Simulation summary

r²SCAN+rVV10 run on ZnB2O4 (C2) finished: volume = 9.6 Å³/atom
HSE06 run on InAl2N3 (Cmc21) finished: volume = 11.8 Å³/atom
r²SCAN+rVV10 run on YOCl (R-3m) finished: volume = 19.2 Å³/atom; vs lab value: YOCl (P4/nmm): volume 16.75 Å³/atom (diffraction)
r²SCAN+rVV10 run on Cs2CrSnBr6 (cesium chromium tin bromide) (P4/mmm) finished: volume = 33.8 Å³/atom
r2SCAN run on Heusler Ni2SnTm finished: volume = 16.1 Å³/atom
r2SCAN run on CaO6SrTe2 (P-1) finished: volume = 16.3 Å³/atom
r2SCAN run on Y-Sc-Al compound YScAl2 (Fm-3m) finished: volume = 21.2 Å³/atom
r2SCAN run on CLiN (Pnma) finished: volume = 17.5 Å³/atom; vs lab value: volume 17.69 Å³/atom (diffraction)
r2SCAN run on BaC2O6Zn (R-3c) finished: volume = 12.4 Å³/atom
r2SCAN run on La-Lu-Rh compound LaLu2Rh (P4/mmm) finished: volume = 25.9 Å³/atom
r²SCAN+rVV10 run on Po6Rb2Tl (Immm) finished: volume = 42.6 Å³/atom
r2SCAN run on YOsB2 (Pnma) finished: volume = 12.4 Å³/atom
r2SCAN run on GaHRaSi (P3m1) finished: volume = 22.1 Å³/atom
r²SCAN+rVV10 run on Ba-Pd-Bi compound BaPdBi (Pnma) finished: volume = 28.2 Å³/atom
r²SCAN+rVV10 run on 1T-HfS2 (P-3m1) finished: volume = 22.4 Å³/atom
r²SCAN+rVV10 run on Ca2Cu2Cl (calcium copper chloride) (P6_3/mmc) finished: volume = 22.5 Å³/atom